Simulation summary

compound  space group  case  theory  remark  volume per atom [Å³/atom]  expt.
ZrTaP  P-62m  -  DFT (LDA)  -  16.2  -
α-elemental tantalum  -  -  DFT (LDA)  -  17.1  volume 18.01 Å³/atom (diffraction)
zirconium(IV) silicate (ZrSiO4)  I41/amd  -  r2SCAN-L  -  11.0  volume 10.91 Å³/atom (diffraction)
LaPbSbO6  P312  -  PET-MAD-S 1.6 (machine-learned potential)  -  14.9  -
Zn3Cu  I4/mmm  -  hybrid DFT (HSE06)  -  13.8  -
ordered Mo0.5W0.5Fe4  Cmmm  -  r2SCAN+rVV10  -  12.2  -
V5RhZn2  P-4m2  -  r2SCAN+SOC  -  13.2  -
Mg4Mn4Si3Ge  I4mm  +1.5% uniaxial strain along [110]  PET-OMat-S (machine-learned potential)  not the ground state  15.8  -